Simulation summary

| crystal | symmetry | system | method | remark | result | measured |
|---|---|---|---|---|---|---|
| zinc-blende ZnSe | F-43m | +2% uniaxial strain along [111] | GGA-PBEsol | - | energy relative to the unstrained cell 2.596 meV/atom; uniaxial stress, positive in tension 1.962 GPa | - |
| HfZrTi2O8 | P2 | - | GGA-PBEsol | - | energy of formation -3.34 eV per atom | - |
| Pt1 W2 | Fm-3m, cubic | on the lattice of W2Ni | EAM (force field) | - | lowest optical phonon at the zone centre (negative if imaginary) 167.3 cm⁻¹ | - |
| In1 N2 Sc1 | R-3m, rhombohedral | - | RPBE | without LO-TO splitting | top optical phonon 552 cm⁻¹ | - |
| Co1 Ru1 Si2 | P4/mmm, tetragonal | - | GGA-PBEsol | - | density 7.808 g/cm³; mean distance to the nearest neighbour 2.439 Å; lattice constant a 2.882 Å; lattice constant c 5.536 Å; mean distance from the Ru site to its 14 nearest neighbours 2.656 Å | - |
| Ga2 In1 Sb3 | P3m1, trigonal | - | PET-OMAD-S+D3(BJ) (machine-learned potential) | - | bulk modulus 50 GPa | - |
| Ti2VWSi8 | C222 | - | r2SCAN meta-GGA | - | density of states within about 0.4 eV of the Fermi level 0.325 states/eV per atom | - |
| Ba2 Bi1 O6 Sc1 | P4/mmm, tetragonal | - | MACE-MPA-0 (machine-learned potential) | - | volume 15.5 Å³ per atom | - |
| La1 Mn9 P4 | I4/mcm, tetragonal | - | GGA-PBE | - | net moment 0.10 μB per atom | - |
| 6H-zinc sulphide | P63mc, hexagonal | -3% uniaxial strain along [0001] | PET-OMAD-S (machine-learned potential) | - | volume 18.9 Å³ per atom | unstrained ZnS (10-layer polytype, P63mc): volume = 19.76 Å³/atom (diffraction) |
| Ca1 Si2 Tl2 | P4mm, tetragonal | -0.5% biaxial strain in the (110) plane | GGA-PBEsol | - | energy relative to the unstrained cell 0.323 meV/atom; mean in-plane stress, positive in tension -0.350 GPa | - |
| Al3 As8 B5 | Pm, monoclinic | - | PBE+D3(BJ) | - | volume 16.2 Å³ per atom | - |
| Mo2 S3 Se1 | P21/m, monoclinic | +1.5% uniaxial strain along [010], other dimensions held | PBE0@PBE | - | calculated band gap 1.85 eV | Mo2 S3 Se1 (alloy, P63/mmc): optical gap = 1.79 eV (1 layer, photoluminescence) |
| Ir1 Mn3 Mo3 Pt1 | Pm, monoclinic | +3% biaxial strain in the (001) plane | vdW-DF-C09 | - | density of states within about 0.2 eV of the Fermi level 1.153 states/eV per atom | - |
| Ga1 O3 Sc1 | C2/m, monoclinic | -1% uniaxial strain along [100] | GGA-PBEsol | - | longest distance from O to its first shell of neighbours 2.076 Å; mean transverse strain 0.283 % | - |
| B2 nickel monoaluminide | Pm-3m, cubic | at 8 GPa | GGA-PBE | - | density of states within about 0.2 eV of the Fermi level 0.396 states/eV per atom; mean Fermi velocity 7.540 10⁵ m/s | - |
| I1 Mg1 P1 Zn1 | P3m1, trigonal | - | PBE+D3 | - | mean electron mass 0.21 electron masses | - |
| Ag1 Cd1 O4 P1 | Cmcm, orthorhombic | -1.5% biaxial strain in the (001) plane | PET-OMAD-S (machine-learned potential) | - | volume 12.2 Å³ per atom | - |
| Cu2 Ga1 O4 Sc1 | P-3m1, trigonal | - | GGA-PBE | - | calculated smallest direct gap 1.425 eV | - |
| Hg1 Se1 Sn1 Te1 | Ima2, orthorhombic | - | SevenNet-0 (machine-learned potential) | - | bulk modulus 19 GPa | - |
| sodium arsenide (Na3As) | P63/mmc, hexagonal | - | GGA-PBEsol | - | volume 24.6 Å³ per atom | volume = 25.17 Å³/atom (diffraction) |
| LuScO2Br2 | P4mm | - | revPBE | doubtful | hole mass (harmonic mean over directions) 0.818 m_e | - |
| AgCu2Al | R3m | - | EAM (force field) | - | lowest optical phonon at the zone centre (negative if imaginary) 49.03 cm⁻¹ | - |
| InGa3Se4 | P3m1 | -1% biaxial strain in the (0001) plane | PBE+D3(BJ) | - | hole mass (harmonic mean over directions) 0.213 m_e; energy relative to the unstrained cell 1.750 meV/atom; mean in-plane stress, positive in tension -1.047 GPa | - |
| WMoTe4 | - | sheet | GGA-PBE | - | work function 4.41 eV | - |
| Ge3 N8 Si3 | Pm, monoclinic | -0.75% biaxial strain in the (100) plane | GGA-PBEsol | - | volume 11.3 Å³ per atom | - |
| alpha-GeTe | R3m | +0.8% biaxial strain in the (11-20) plane | HSE03 | - | calculated smallest direct gap 0.751 eV | - |
| As2 Ga1 In1 | P3m1, trigonal | - | PET-OMAD-S (machine-learned potential) | - | elastic constant C44 25.16 GPa; Poisson's ratio (Hill average) 0.285; Vickers hardness (empirical estimate) 4.399 GPa; longitudinal speed of sound in a polycrystal 4.221 km/s; transverse speed of sound in a polycrystal 2.314 km/s; elastic Debye temperature 260.9 K | - |
| L1₁-ordered PtCu | - | +2% biaxial strain in the (0001) plane, other dimensions held | PET-MAD-S 1.6 (machine-learned potential) | - | energy relative to the unstrained cell 15.33 meV/atom; mean in-plane stress, positive in tension 8.531 GPa | - |
| Ga1 In1 P2 | P3m1, trigonal | +3% shear strain between [11-20] and [1-100] | CHGNet 0.3.0+D3(BJ) (machine-learned potential) | - | energy relative to the unstrained cell 0.502 meV/atom; shear stress 0.255 GPa | - |
| Cr1 Mo2 N6 Ta3 | C2/m, monoclinic | -2.25% biaxial strain in the (001) plane, other dimensions held | r2SCAN meta-GGA | - | density of states within about 0.4 eV of the Fermi level 0.331 states/eV per atom | - |
| Ir1 Pt1 Si2 | Pmn21, orthorhombic | +1.5% shear strain between [010] and [100] | GGA-PBE | - | density of states within about 0.2 eV of the Fermi level 0.129 states/eV per atom | - |